DFT results

AuPdRhZr (Pmmm, No. 47), -1.6% uniaxial strain parallel to [010] | SOGGA | DOS within ~0.2 eV of EF 0.158 states/eV per atom | mean Fermi speed 4.062 10⁵ m/s | energy relative to the unstrained structure 2.509 meV atom⁻¹ | uniaxial normal stress (compression negative) -3.160 GPa
GaCuRh2 (Fm-3m, No. 225) | r2SCAN-L | DOS within ~0.2 eV of EF 1.010 states/eV per atom | mean Fermi speed 3.475 10⁵ m/s
anti-NiAs-type NbN, +0.75% uniaxial strain parallel to [1-100] | LDA | DOS within ~0.2 eV of EF 0.214 states/eV per atom | mean Fermi speed 4.659 10⁵ m/s | energy relative to the unstrained structure 0.913 meV atom⁻¹ | uniaxial normal stress (compression negative) 3.824 GPa
FeSi (P6/mmm, No. 191), keeping the FeGe lattice | PBEsol | DOS within ~0.2 eV of EF 0.726 states/eV per atom | spin polarisation in the vicinity of the Fermi level -60.24 % | maximum atom-resolved spin moment 1.337 Bohr magnetons
NbZrGe2Sb2 (P4mm, No. 99), -1% (001) biaxial strain | r2SCAN | DOS within ~0.2 eV of EF 0.273 states/eV per atom | energy relative to the unstrained structure 3.049 meV atom⁻¹ | mean in-plane stress (negative in compression) -2.520 GPa
AlRh3 (I4/mmm, No. 139) | MS-PBEl | DOS within ~0.2 eV of EF 0.627 states/eV per atom | mean Fermi speed 2.692 10⁵ m/s
Mo2Ti (Cmmm, No. 65) | r2SCAN+SOC | DOS within ~0.2 eV of EF 1.091 states/eV per atom
RuAl5 (P4/mmm) | r2SCAN+rVV10 | DOS within ~0.2 eV of EF 0.274 states/eV per atom | Drude plasma energy ħω_p averaged over directions 6.379 eV | ħω_p,ab 6.887 eV | c-axis Drude plasma frequency 5.215 eV | direction-averaged resistivity scaling figure of merit (ρ0λ) 12.39 10⁻¹⁶ Ω m² | ab-plane ρ × λ 11.07 10⁻¹⁶ Ω m²
Zn2AuTi (P4/mmm, No. 123) | HSE06 | DOS within ~0.2 eV of EF 0.617 states/eV per atom | mean Fermi speed 5.352 10⁵ m/s
CuRh3 (P4/mmm, No. 123), keeping the Ag3Cu lattice | LDA | DOS within ~0.2 eV of EF 1.340 states/eV per atom
Ga3RuMg2 (R-3m, No. 166), under biaxial strain of -3% in the (0001) plane, other dimensions fixed | PBEsol | DOS within ~0.2 eV of EF 0.359 states/eV per atom | energy relative to the unstrained structure 21.70 meV atom⁻¹ | mean in-plane stress (negative in compression) -7.691 GPa
Ag4PdCa (F-43m, No. 216), +0.5% (111) biaxial strain | HSE06 | DOS within ~0.2 eV of EF 0.250 states/eV per atom | energy relative to the unstrained structure 0.366 meV atom⁻¹ | mean in-plane stress (negative in compression) 0.609 GPa
AlZn (R-3m, No. 166) | r2SCAN | DOS within ~0.2 eV of EF 0.310 states/eV per atom | Drude plasma energy ħω_p averaged over directions 10.40 eV | ħω_p,ab 9.989 eV | c-axis Drude plasma frequency 11.19 eV | direction-averaged resistivity scaling figure of merit (ρ0λ) 6.955 10⁻¹⁶ Ω m² | ab-plane ρ × λ 7.338 10⁻¹⁶ Ω m²
CuV3 (Pm-3n, No. 223) | PBEsol+SOC | DOS within ~0.2 eV of EF 1.635 states/eV per atom | maximum atom-resolved spin moment 0.211 Bohr magnetons | maximum absolute local orbital moment 0.009 Bohr magnetons
TiWMoIr (F-43m) | LDA | DOS within ~0.2 eV of EF 0.744 states/eV per atom | mean Fermi speed 3.703 10⁵ m/s
FeGe2 (I4/mcm), +0.8% biaxial strain in the (110) plane | r2SCAN | DOS within ~0.2 eV of EF 0.386 states/eV per atom | spin polarisation in the vicinity of the Fermi level -8.35 % | maximum atom-resolved spin moment 2.090 Bohr magnetons | energy relative to the unstrained structure 1.180 meV atom⁻¹ | mean in-plane stress (negative in compression) 1.808 GPa [observed: unstrained FeGe2 (I4/mcm): ordered moment 1.2 μB (for Fe)]
C49 HfSi2 (Cmcm), +1.5% biaxial strain in the (010) plane | LDA (VWN) | DOS within ~0.2 eV of EF 0.264 states/eV per atom
CuCo2Nb3 (P-3m1, No. 164), +2% uniaxial strain parallel to [11-20] | PBEsol | DOS within ~0.2 eV of EF 0.857 states/eV per atom | energy relative to the unstrained structure 3.544 meV atom⁻¹ | uniaxial normal stress (compression negative) 4.004 GPa
MgNi2La (R-3m, No. 166) | r2SCAN | DOS within ~0.2 eV of EF 0.601 states/eV per atom | mean Fermi speed 3.634 10⁵ m/s | Drude plasma energy ħω_p averaged over directions 3.836 eV | ħω_p,ab 4.270 eV | direction-averaged resistivity scaling figure of merit (ρ0λ) 14.98 10⁻¹⁶ Ω m² | ab-plane ρ × λ 12.64 10⁻¹⁶ Ω m²
ZrMg2N2 (P-3m1, No. 164) | LDA | DOS within ~0.2 eV of EF 0.248 states/eV per atom
YScZnNi (F-43m) | HSE06 | DOS within ~0.2 eV of EF 0.523 states/eV per atom | mean Fermi speed 5.310 10⁵ m/s
La3CoAl3Si2 (P-62m) | HSE06 | DOS within ~0.2 eV of EF 0.212 states/eV per atom
Cu2PtMn (I4/mmm, No. 139), uniaxially strained by +4.5% along [110], zero transverse strain | r2SCAN | DOS within ~0.2 eV of EF 0.343 states/eV per atom | mean Fermi speed 7.112 10⁵ m/s | spin polarisation in the vicinity of the Fermi level -25.03 % | maximum atom-resolved spin moment 4.142 Bohr magnetons | energy relative to the unstrained structure 19.98 meV atom⁻¹ | uniaxial normal stress (compression negative) 9.912 GPa
Ba2Sb (I4/mmm), -1% uniaxial strain along [110] | PBEsol (remark: doubtful) | DOS within ~0.2 eV of EF 0.695 states/eV per atom
ZnCuHf (Immm, No. 71) | PBEsol | DOS within ~0.2 eV of EF 0.586 states/eV per atom | isotropic shear modulus μ (Hill approximation) 51.22 GPa | polycrystalline Young's modulus (Hill) 135.7 GPa | Drude plasma energy ħω_p averaged over directions 5.268 eV | direction-averaged resistivity scaling figure of merit (ρ0λ) 9.641 10⁻¹⁶ Ω m² | Poisson's ratio from the Hill-averaged bulk and shear moduli 0.324
Al2Au4TiSc (P4/mmm, No. 123) | vdW-DF3-opt2 | DOS within ~0.2 eV of EF 0.348 states/eV per atom
CuY2O2 (I4/mmm, No. 139), keeping the Y2AuO2 lattice | HSE06 | DOS within ~0.2 eV of EF 0.164 states/eV per atom
Rh3Zr (Pm-3m, No. 221), keeping the TiRh3 lattice | SCAN | DOS within ~0.2 eV of EF 0.695 states/eV per atom | mean Fermi speed 5.274 10⁵ m/s
Ni3PdSi4 (Amm2, No. 38), +1% (100) biaxial strain | r2SCAN | DOS within ~0.2 eV of EF 0.262 states/eV per atom | energy relative to the unstrained structure 1.653 meV atom⁻¹ | mean in-plane stress (negative in compression) 1.894 GPa
Ni5Hf (Cmmm, No. 65), under biaxial strain of +3% in the (100) plane, other dimensions fixed | r2SCAN+SOC (remark: doubtful: the average over energy may be far from the value at the Fermi level itself, and can even change the other way) | DOS within ~0.2 eV of EF 1.083 states/eV per atom
Pt2Nb3V3 (Pmm2, No. 25), keeping the Ta3Nb3Pt2 lattice | HSE06 | DOS within ~0.2 eV of EF 0.427 states/eV per atom | spin polarisation in the vicinity of the Fermi level 7.78 % | maximum atom-resolved spin moment 1.802 Bohr magnetons
HgMgS2 (Pmmn, No. 59), keeping the MgCdS2 lattice | MS-B86bl | DOS within ~0.2 eV of EF 0.073 states/eV per atom